Calculated properties

Compound & Symmetry & Functional & Result & measured \\
\hline
ordered AgIn$_{0.5}$Ga$_{0.5}$Te$_2$ & I$\bar{4}$ & r²SCANh & calculated minimum direct band gap 1.19 eV; calculated band-gap energy (incl. SOC) 0.99 eV; crystallographic density D$_x$ 5.87 g/cm^3; energy above the lowest-energy combination of other phases 2 meV atom⁻¹ & AgIn0.5Ga0.5Te2 (alloy, I-42d): band gap = 1.16 eV (film, 295 K, optical absorption edge), band gap = 1.14 eV (film, optical absorption) \\
ReSbO$_6$ & P2$_1$/m & hybrid DFT (HSE06) & calculated minimum direct band gap 3.02 eV & - \\
CoAs$_2$O$_6$ & P$\bar{3}$1m & r²SCANh & calculated minimum direct band gap 3.50 eV; calculated band-gap energy (incl. SOC) 3.47 eV; crystallographic density D$_x$ 5.75 g/cm^3; energy above the lowest-energy combination of other phases -56 meV atom⁻¹ & - \\
Ba$_4$ZrAs$_4$ (barium zirconium arsenide) & P$\bar{4}$3n & hybrid DFT (HSE06) & calculated minimum direct band gap 1.71 eV; calculated band-gap energy (incl. SOC) 1.63 eV & - \\
PbIn$_2$S$_4$ (lead indium sulfide) & Pnma & hybrid DFT (HSE06) & calculated minimum direct band gap 2.46 eV & - \\
Bi$_2$SeS$_2$ & R$\bar{3}$m & hybrid DFT (HSE06) & calculated minimum direct band gap 1.56 eV; calculated band-gap energy (incl. SOC) 0.81 eV & - \\
HfZr2N4 & Cmcm & r²SCANh & calculated minimum direct band gap 1.02 eV; calculated band-gap energy (incl. SOC) 0.79 eV; crystallographic density D$_x$ 8.18 g/cm^3; energy above the lowest-energy combination of other phases 59 meV atom⁻¹ & - \\
K$_4$CaBr$_6$ (potassium calcium bromide) & R$\bar{3}$c & hybrid DFT (HSE06) & calculated minimum direct band gap 5.62 eV & - \\
BaBe2Si2O7 & Pmn21 & r²SCAN0 & calculated minimum direct band gap 9.34 eV; crystallographic density D$_x$ 4.07 g/cm^3; energy above the lowest-energy combination of other phases -40 meV atom⁻¹ & BaBe2Si2O7 (barylite): density = 4 g/cm³ \\
Zn$_2$V$_4$O$_9$ (zinc vanadium oxide) & P$\bar{1}$ & r²SCAN+U & calculated minimum direct band gap 0.19 eV & - \\
BiScO$_4$ (bismuth scandium oxide) & I4$_1$md & hybrid DFT (HSE06) & calculated minimum direct band gap 1.40 eV; calculated band-gap energy (incl. SOC) 1.44 eV & - \\
orthorhombic LaYO$_3$ & - & HSEsol & calculated minimum direct band gap 6.31 eV; crystallographic density D$_x$ 6.18 g/cm^3; energy above the lowest-energy combination of other phases 22 meV atom⁻¹ & - \\
GdBiV$_2$O$_8$ (gadolinium bismuth vanadium oxide) & I$\bar{4}$m2 & r²SCAN+U & calculated minimum direct band gap 3.51 eV & GdBiV2O8 (alloy, I41/amd): band gap = 2.6 eV (diffuse reflectance) \\
GdO(NO$_3$) & Cmme & hybrid DFT (HSE06) & calculated minimum direct band gap 4.75 eV & - \\
CuGaSeS & I2$_1$2$_1$2$_1$ & hybrid DFT (HSE06) & calculated minimum direct band gap 1.74 eV; calculated band-gap energy (incl. SOC) 1.71 eV & CuGaSeS (I-42d): optical gap = 1.92 eV (absorption), band gap = 2.08 eV (experimental value quoted from Samanta) \\
GaAlTe$_2$Se & Cc & hybrid DFT (HSE06) & calculated minimum direct band gap 1.91 eV; crystallographic density D$_x$ 4.81 g/cm^3 & - \\
Ca$_2$La$_2$MgTi$_3$O$_{12}$ & P1 & hybrid DFT (HSE06) & calculated minimum direct band gap 3.97 eV; calculated band-gap energy (incl. SOC) 3.95 eV; crystallographic density D$_x$ 5.10 g/cm^3; energy above the lowest-energy combination of other phases 14 meV atom⁻¹ & - \\
LiGa$_3$As$_2$Te$_2$ & P$\bar{4}$m2 & hybrid DFT (HSE06) & calculated minimum direct band gap 1.47 eV & - \\
WSe$_2$ (tungsten selenide) & P6$_3$/mmc & HSE06+D3 & calculated minimum direct band gap 2.12 eV; calculated band-gap energy (incl. SOC) 1.13 eV; crystallographic density D$_x$ 10.00 g/cm^3; energy above the lowest-energy combination of other phases -637 meV atom⁻¹ & smallest direct gap = 1.73 eV (2H), band gap = 1.25 eV (an indirect gap, at an unstated temperature), density = 9 g/cm³ (hexagonal) \\
Al$_2$BiSb (aluminum bismuth antimonide) & I$\bar{4}$2d & hybrid DFT (HSE06) & calculated minimum direct band gap 1.27 eV & - \\
AgBiMo$_2$O$_8$ (silver bismuth molybdenum oxide) & C2/m & hybrid DFT (HSE06) & calculated minimum direct band gap 3.10 eV & - \\
Sr2MoO5 & P1 & hybrid DFT (HSE06) & calculated minimum direct band gap 3.62 eV; calculated band-gap energy (incl. SOC) 3.49 eV; crystallographic density D$_x$ 4.39 g/cm^3; energy above the lowest-energy combination of other phases 45 meV atom⁻¹ & - \\
Rb2Sn2O3 & R-3m & hybrid DFT (HSE06) & calculated minimum direct band gap 1.74 eV & - \\
La3Au3Bi4 & I-43d & hybrid DFT (HSE06) & calculated minimum direct band gap 0.77 eV; calculated band-gap energy (incl. SOC) 0.46 eV & - \\